alpha-plumbic oxide (space group No. 60) (under uniaxial strain of -0.5% in the [100] direction) was studied in HSE06, where its V/N equals 13.5 Å^3/atom. When unstrained PbO2 (Pbcn) is measured, the volume is 13.49 Å³/atom (diffraction).
Within PBEsol, Al2InNAs2 (space group No. 156) (under biaxial strain of +1.5% in the (0001) plane) is found to have a V/N of 20.5 Å^3/atom.
Within PET-OMAD-S+D3(BJ) (machine-learned potential), Mg2ZnS2Se (space group Cmc21) is found to have a V/N of 21.8 Å^3/atom.
Within PBEsol, Mn2As2O7 (space group C2/m) (remark: not the ground state) is found to have a V/N of 12.5 Å^3/atom. Experiment gives it a volume of 12.57 Å³/atom (295 K, diffraction).
Within PET-OMAD-S (machine-learned potential), AlGa3P2As2 (space group No. 25) (under 1.5 GPa) is found to have a V/N of 21.0 Å^3/atom.
Within BEEF-vdW, Ga4PAs3 (space group P3m1) is found to have a V/N of 23.3 Å^3/atom.
Within SevenNet-l3i5 (machine-learned potential), RuTiSr2O6 (space group No. 87) (under 5 GPa) is found to have a V/N of 12.0 Å^3/atom.
Within PET-OMat-S (machine-learned potential), alpha-IrV (under uniaxial strain of +1.2% in the [010] direction) is found to have a V/N of 13.9 Å^3/atom. Experimentally, unstrained IrV (Cmmm) has a volume of 13.67 Å³/atom (diffraction).
PtMn (space group P4/mmm) (+0.8% uniaxial strain along [001]) was studied in HSE06, where its V/N equals 15.3 Å^3/atom. In experiments on unstrained PtMn (P4/mmm), the volume is 14.66 Å³/atom (diffraction).
CdAgGaSe2S (space group P1) was studied in PET-OMat-S (machine-learned potential), where its V/N equals 25.9 Å^3/atom.
Ga3P2As (space group No. 156) (under biaxial strain of +1.5% in the (0001) plane) was studied in MACE-MPA-0+D3(BJ) (machine-learned potential), where its V/N equals 21.5 Å^3/atom.
Within LDA, zinc tin diphosphide (ZnSnP2) (space group No. 115) is found to have a V/N of 21.6 Å^3/atom.
B11 AgTi (under uniaxial strain of +1.6% in the [110] direction) was studied in SCAN, where its V/N equals 17.0 Å^3/atom. In experiments on unstrained AgTi (P4/mmm), the volume is 17.17 Å³/atom (diffraction).
Within rVV10, SnFBr (space group No. 12) (under 8 GPa) is found to have a V/N of 19.5 Å^3/atom.
Within PBEsol, ZrVNb2N4 (space group Pmm2) is found to have a V/N of 10.3 Å^3/atom.
Within r2SCAN, HfZrNiSi3 (space group Amm2) is found to have a V/N of 16.2 Å^3/atom.